When monoclinic HfTiNb2Si4 (space group Pm) (biaxial ε∥ = +1.5%, (100) plane) is calculated with GGA-PBEsol, the volume per atom is 15.7 A^3/atom.
We ran GGA-PBE on monoclinic HfWO5 (space group Pm) (biaxial ε∥ = +1%, (100) plane) and found that its volume per atom is 14.2 A^3/atom.
In the lab, Te (P3221) at ambient pressure shows a volume of 33.77 Å³/atom (diffraction). We ran LDA on trigonal Te (space group P3_121) (under 1.5 GPa pressure) and found that its volume per atom is 30.1 A^3/atom.
We ran rigid-ion Morse (force field) on orthorhombic BaSrZr2O6 (space group Pmm2) (uniaxial strain ε = -1% along [100]) (remark: doubtful) and found that its volume per atom is 14.5 A^3/atom.
When CuAu-ordered Al0.5Ga0.5As (biaxial ε∥ = +1.5%, (110) plane) is calculated with GGA-PBE, the volume per atom is 24.0 A^3/atom.
We ran rev-vdW-DF2 on trigonal PbSnCSe (space group P3m1) and found that its volume per atom is 25.2 A^3/atom.
When trigonal Pb6S5Se (space group P-3m1) (biaxial ε∥ = +1.2%, (0001) plane) is calculated with PET-OMat-S (machine-learned potential), the volume per atom is 27.8 A^3/atom.
In the lab, unstrained TiCu (P4/mmm) shows a volume of 14.08 Å³/atom (diffraction). When δ-TiCu (uniaxial strain ε = +1.2% along [100]) is calculated with r²SCAN, the volume per atom is 13.9 A^3/atom.
We ran GGA-PBEsol on monoclinic PtCrO2 (space group C2/m) (uniaxial strain ε = +1.2% along [001]) and found that its volume per atom is 10.8 A^3/atom.
We ran PBE+D3(BJ) on trigonal Ta2Mo2S7Se (space group P3m1) (biaxial ε∥ = +0.75%, (0001) plane) and found that its volume per atom is 18.6 A^3/atom.
When trigonal ordered GaSb0.5As0.5 (space group P3m1) (ordered P3m1 structure with 50% unlike-atom pairs) is calculated with PET-OMat-S+D3(BJ) (machine-learned potential), the volume per atom is 25.9 A^3/atom.
When orthorhombic ZrHfSiGe (space group Pmm2) is calculated with GGA-PBEsol, the volume per atom is 17.9 A^3/atom.
We ran GGA-PBE on YSc2InN4 (space group P2/m) (+1% uniaxial strain along [001]) and found that its volume per atom is 12.8 A^3/atom.
In experiments on SnO2 (P42/mnm) at ambient pressure, the volume is 11.91 Å³/atom (diffraction). When rutile SnO2 (space group P4_2/mnm) (under 4 GPa pressure) is calculated with GGA-PBE, the volume per atom is 12.7 A^3/atom.
We ran PET-OMat-S (machine-learned potential) on rhombohedral V5C2N3 (space group R-3m) (under 8 GPa pressure) and found that its volume per atom is 8.7 A^3/atom.
We ran SevenNet-0 (machine-learned potential) on orthorhombic Zn3Pt3Si2 (space group Pmmm) (under 4 GPa pressure) (remark: doubtful: it relaxed to a cell whose proportions differ from the given one's by over 8%) and found that its volume per atom is 14.3 A^3/atom.
We ran SevenNet-l3i5 (machine-learned potential) on orthorhombic MoCr2Si6 (space group C222) and found that its volume per atom is 12.5 A^3/atom.
When hexagonal RhB (space group P6_3/mmc) is calculated with LAK, the volume per atom is 10.4 A^3/atom.
When trigonal K2Li2TeSe3 (space group P3m1) (under 0.5 GPa pressure) is calculated with GGA-PBE, the volume per atom is 28.8 A^3/atom.
Measurements on PdSe (P42/mbc) find a volume of 19.50 Å³/atom (153 K, diffraction). We ran LAK on hexagonal PdSe (space group P6_3/mmc) and found that its volume per atom is 19.7 A^3/atom.
When rhombohedral ordered CoSi0.25Ge0.75 (space group R3) (biaxial ε∥ = -1%, (0001) plane) is calculated with GGA-PBEsol, the volume per atom is 11.4 A^3/atom.
When rhombohedral MgMnO2 (space group R-3m) is calculated with LDA (remark: not the ground state), the volume per atom is 9.8 A^3/atom.
Measurements on TiSb (P63/mmc) find a volume of 22.91 Å³/atom (diffraction). We ran GGA-PBE on NiAs-type TiSb (space group P63/mmc) (started as P63/mmc) and found that its volume per atom is 22.1 A^3/atom.
Experimentally, Ag2O (Pn-3m) has a volume of 17.50 Å³/atom (diffraction). When cubic Ag2O is calculated with GGA-PBE, the volume per atom is 18.8 A^3/atom.
We ran rev-vdW-DF2 on tetragonal ordered Cd0.5Zn0.5O (space group P4/mmm) (under 6 GPa pressure) and found that its volume per atom is 11.7 A^3/atom.
When rhombohedral La2Ag4ZnAl (space group R-3m) is calculated with LDA, the volume per atom is 20.7 A^3/atom.
We ran PET-MAD-S 1.6 (machine-learned potential) on monoclinic Sr3Nb2S7 (space group C2/m) and found that its volume per atom is 23.7 A^3/atom.
Experimentally, unstrained AgTe3 (R3m) has a volume of 28.44 Å³/atom (diffraction). When AgTe3 (space group Im-3m) (-1.5% uniaxial strain along [111]) is calculated with MACE-MPA-0 (machine-learned potential), the volume per atom is 28.9 A^3/atom.
When La2FeAlO6 (space group P4/mmm) is calculated with PET-OMat-S (machine-learned potential), the volume per atom is 11.3 A^3/atom.
We ran PET-OMAD-S (machine-learned potential) on tetragonal NaAlTe2 (space group I4/mcm) (uniaxial strain ε = +4.5% along [100]) and found that its volume per atom is 28.3 A^3/atom.
We ran MACE-MPA-0 (machine-learned potential) on rhombohedral Mg2SnGeO6 (space group R3) (biaxial ε∥ = -1%, (11-20) plane) and found that its volume per atom is 10.5 A^3/atom.
Measurements on In (I4/mmm) find a volume of 26.14 Å³/atom (diffraction). When bcc In is calculated with GGA-PBEsol, the volume per atom is 25.8 A^3/atom.